First-principles data

With DFT-PBEsol, we obtain for zircon-type LuVO4 (+2.4% [001] uniaxial strain) (remark: without LO-TO splitting) a highest optical phonon frequency at Γ of 900 cm⁻¹. Experiment gives unstrained LuVO4 (I41/amd) a highest zone-centre phonon of 901 cm⁻¹ (Raman).

With r²SCAN+D3(BJ), we obtain for BaO3 [Aea2, No. 41] (at 2.5 gigapascals) (remark: without LO-TO splitting) a highest optical phonon frequency at Γ of 931 cm⁻¹.

With DFT-r2SCAN, we obtain for CaZr2Ir2 [I4/mmm] (-3% biaxial strain in the (001) plane) (remark: without LO-TO splitting) a highest optical phonon frequency at Γ of 254 cm⁻¹.

Calculations on NiV [Pm-3m] (on the lattice of MoV) with DFT-PBEsol (remark: without LO-TO splitting) yield a highest optical phonon frequency at Γ of 118 cm⁻¹.

With SevenNet-0 (machine-learned potential), we obtain for CaNiN [P42/mmc] (remark: without LO-TO splitting) a highest optical phonon frequency at Γ of 827 cm⁻¹.

Calculations on RbMg4P2Sb [P4/mmm, No. 123] with DFT-PBEsol (remark: without LO-TO splitting) yield a highest optical phonon frequency at Γ of 327 cm⁻¹.

Calculations on CaFeF6 [R-3, No. 148] with CHGNet 0.3.0 (machine-learned potential) (remark: without LO-TO splitting) yield a highest optical phonon frequency at Γ of 798 cm⁻¹.

Calculations on In5PAs2Sb2 [C2/m] (+2.25% shear strain between [001] and [010]) with DFT-r2SCAN (remark: without LO-TO splitting) yield a highest optical phonon frequency at Γ of 217 cm⁻¹.

Calculations on BaCu2SiS3Se [P1, No. 1] with PET-MAD-S 1.6 (machine-learned potential) (remark: without LO-TO splitting) yield a highest optical phonon frequency at Γ of 498 cm⁻¹.

With PET-MAD-S 1.6 (machine-learned potential), we obtain for CsRbCaBr4 [I4mm, No. 107] (remark: without LO-TO splitting) a highest optical phonon frequency at Γ of 226 cm⁻¹.

With rVV10, we obtain for N2S3O2 [C2/c, No. 15] (at 8 gigapascals) (remark: without LO-TO splitting) a highest optical phonon frequency at Γ of 1121 cm⁻¹.

With PET-OMat-S (machine-learned potential), we obtain for GaB3As3Sb [Cm, No. 8] (remark: without LO-TO splitting) a highest optical phonon frequency at Γ of 610 cm⁻¹.

Calculations on Cs2MgH4 [I4/mmm] with DFT-r2SCAN (remark: without LO-TO splitting) yield a highest optical phonon frequency at Γ of 1051 cm⁻¹.

With DFT-r2SCAN, we obtain for Hf2MoSiC4 [P3m1, No. 156] (+1.5% [1-100] uniaxial strain) (remark: without LO-TO splitting) a highest optical phonon frequency at Γ of 779 cm⁻¹.

With EAM (force field), we obtain for Fe4Ag5 [I4/mmm, No. 139] (remark: without LO-TO splitting) a highest optical phonon frequency at Γ of 225 cm⁻¹.

Calculations on ReMoB2 [Amm2, No. 38] with DFT-HSE06 (remark: without LO-TO splitting) yield a highest optical phonon frequency at Γ of 721 cm⁻¹.

Calculations on 3R-CuFeO2 with PET-OMat-S (machine-learned potential) (remark: without LO-TO splitting) yield a highest optical phonon frequency at Γ of 646 cm⁻¹. When it is measured, the highest zone-centre phonon is 692 cm⁻¹ (delafossite 3R rhombohedral, single crystal, 300 K, polarized micro-Raman).

Calculations on NbAs [I41md, No. 109] (ε_biax = +2.4% in the (100) plane) with DFT-r2SCAN (remark: without LO-TO splitting) yield a highest optical phonon frequency at Γ of 260 cm⁻¹. Experimentally, unstrained NbAs (non-centrosymmetric body-centred tetragonal (NbAs type), I41md) has a highest zone-centre phonon of 268.2 cm⁻¹ (single crystal, 300 K, polarized micro-Raman).

With DFT-r2SCAN, we obtain for BaCF [C2/m, No. 12] (ε_biax = -1.2% in the (001) plane) (remark: without LO-TO splitting) a highest optical phonon frequency at Γ of 1908 cm⁻¹.

With Stillinger-Weber (force field), we obtain for Hg2ZnSeTe2 [Imm2, No. 44] (at 4.5 gigapascals) (remark: without LO-TO splitting) a highest optical phonon frequency at Γ of 315 cm⁻¹.

With PET-OMat-S (machine-learned potential), we obtain for BiNbO4 [Pbcn, No. 60] (remark: without LO-TO splitting) a highest optical phonon frequency at Γ of 735 cm⁻¹. Measurements on BiNbO4 (Pnna) find a highest zone-centre phonon of 894 cm⁻¹ (powder, Raman scattering at room temperature).

Calculations on MgPb3SnSe5 [R3m, No. 160] with DFT-r2SCAN (remark: without LO-TO splitting) yield a highest optical phonon frequency at Γ of 233 cm⁻¹.

With vdW-DF3-opt1, we obtain for CsBeAs [P-6m2, No. 187] (remark: without LO-TO splitting) a highest optical phonon frequency at Γ of 522 cm⁻¹.

Calculations on GdScO2 [R-3m, No. 166] (at 12 gigapascals) with DFT-PBEsol (remark: without LO-TO splitting) yield a highest optical phonon frequency at Γ of 679 cm⁻¹.

Calculations on Ga7P3As3Sb [R3m, No. 160] (uniaxial [0001] strain of +2.4%, laterally clamped) with MACE-MPA-0 (machine-learned potential) (remark: without LO-TO splitting) yield a highest optical phonon frequency at Γ of 340 cm⁻¹.

With PET-OMAD-S (machine-learned potential), we obtain for HfTa3CN3 [Pm-3m] (remark: without LO-TO splitting) a highest optical phonon frequency at Γ of 588 cm⁻¹.

With DFT-r2SCAN, we obtain for SrB2PtO6 [R-3, No. 148] (+3% equibiaxial strain in (11-20), other strain components zero) (remark: without LO-TO splitting) a highest optical phonon frequency at Γ of 1241 cm⁻¹.

Calculations on ZrZnCu4 [F-43m] (on the lattice of ZrAuCu4) with DFT-HSE06 (remark: without LO-TO splitting) yield a highest optical phonon frequency at Γ of 322 cm⁻¹.

With DFT-HSE06, we obtain for Ru [R-3m, No. 166] (remark: without LO-TO splitting) a highest optical phonon frequency at Γ of 282 cm⁻¹.

Calculations on BaAu2O4 [I41/a, No. 88] with r²SCAN+D3(BJ)-ATM (remark: without LO-TO splitting) yield a highest optical phonon frequency at Γ of 628 cm⁻¹.

With r²SCAN+D3(BJ)-ATM, we obtain for KZn2BSe3Cl2 [R32] (remark: without LO-TO splitting) a highest optical phonon frequency at Γ of 754 cm⁻¹.

With DFT-PBEsol, we obtain for BaRuAs [P4/nmm, No. 129] (ε_biax = +2% in the (001) plane) (remark: without LO-TO splitting) a highest optical phonon frequency at Γ of 257 cm⁻¹.